DFT results

We ran DFT (r2SCAN) on tetragonal ScIrRhSi₂ (I4̄m2, #119) and found that its ρ is 8.489 g/cc, its average nearest-neighbor distance ⟨d$_{NN}$⟩ is 2.489 Å, its a-axis length is 3.988 Å, its lattice parameter c is 9.745 Å and its Ir-site bond length averaged over the 4 nearest neighbours is 2.364 Å.
When rock salt zirconium(II) oxide (#225) is calculated with DFT (r2SCAN), the ρ is 7.434 g/cc, the average nearest-neighbor distance ⟨d$_{NN}$⟩ is 2.288 Å, the a-axis length is 4.576 Å and the O-site bond length averaged over the 6 nearest neighbours is 2.288 Å. Measurements on ZrO (Fm-3m) find a = 4.62 Å (diffraction).
We ran hybrid DFT (HSE06) on In4AlAs5 (I-4m2) and found that its ρ is 5.242 g/cc, its average nearest-neighbor distance ⟨d$_{NN}$⟩ is 2.593 Å, its a-axis length is 4.257 Å, its lattice parameter c is 30.09 Å and its As-site bond length averaged over the 4 nearest neighbours is 2.608 Å.
When Ti3Zn6SiGe2 (C2/m) is calculated with DFT (r2SCAN), the ρ is 6.791 g/cc, the average nearest-neighbor distance ⟨d$_{NN}$⟩ is 2.671 Å, the a-axis length is 9.656 Å, the b-axis length is 5.367 Å, the lattice parameter c is 6.702 Å and the conventional unit cell angle β is 92.81 °.
We ran DFT (r2SCAN) on ZrNbCu2Si4 (P4mm) and found that its ρ is 5.982 g/cc, its average nearest-neighbor distance ⟨d$_{NN}$⟩ is 2.509 Å, its a-axis length is 3.624 Å, its lattice parameter c is 8.953 Å and its Zr-site bond length averaged over the 12 nearest neighbours is 2.858 Å.
When MnVNb$_2$ (#225) is calculated with DFT (r2SCAN), the ρ is 8.159 g/cc, the average nearest-neighbor distance ⟨d$_{NN}$⟩ is 2.681 Å, the a-axis length is 6.193 Å and the V-site bond length averaged over the 8 nearest neighbours is 2.681 Å.
We ran DFT (r2SCAN) on Hg$_6$S$_3$SeTe$_2$ (#156) and found that its ρ is 7.635 g/cc, its average nearest-neighbor distance ⟨d$_{NN}$⟩ is 2.646 Å, its a-axis length is 4.371 Å, its lattice parameter c is 21.47 Å and its Hg-site bond length averaged over the 4 nearest neighbours is 2.685 Å.
When Al$_2$ZnNiSr (#107) is calculated with DFT (r2SCAN), the ρ is 4.590 g/cc, the average nearest-neighbor distance ⟨d$_{NN}$⟩ is 2.600 Å, the a-axis length is 4.194 Å, the lattice parameter c is 10.93 Å and the Ni-site bond length averaged over the 5 nearest neighbours is 2.450 Å.
When LiInO2 (I41/amd) is calculated with DFT (r2SCAN), the ρ is 5.854 g/cc, the average nearest-neighbor distance ⟨d$_{NN}$⟩ is 2.171 Å, the a-axis length is 4.333 Å, the lattice parameter c is 9.291 Å and the In-site bond length averaged over the 6 nearest neighbours is 2.176 Å. In experiments on it, a = 4.312, c = 9.342 Å (single crystal, diffraction).
When 3R-copper(I) gallium oxide is calculated with DFT (r2SCAN), the ρ is 6.302 g/cc, the average nearest-neighbor distance ⟨d$_{NN}$⟩ is 1.884 Å, the a-axis length is 2.966 Å, the lattice parameter c is 17.15 Å and the Ga-site bond length averaged over the 6 nearest neighbours is 1.987 Å. When it is measured, the density is 6.034 g/cm³ (X-ray) and a = 2.977, c = 17.171 Å (delafossite).
When Ta6Cu3Ag (Amm2) is calculated with DFT (r2SCAN), the ρ is 14.31 g/cc, the average nearest-neighbor distance ⟨d$_{NN}$⟩ is 2.720 Å, the a-axis length is 4.651 Å, the b-axis length is 4.651 Å, the lattice parameter c is 14.85 Å and the Cu-site bond length averaged over the 14 nearest neighbours is 2.902 Å.
We ran DFT (r2SCAN) on Al$_3$BN$_2$As$_2$ (#8) and found that its ρ is 4.009 g/cc, its average nearest-neighbor distance ⟨d$_{NN}$⟩ is 1.888 Å, its a-axis length is 12.47 Å, its b-axis length is 3.412 Å, its lattice parameter c is 5.893 Å and its conventional unit cell angle β is 117.1 °.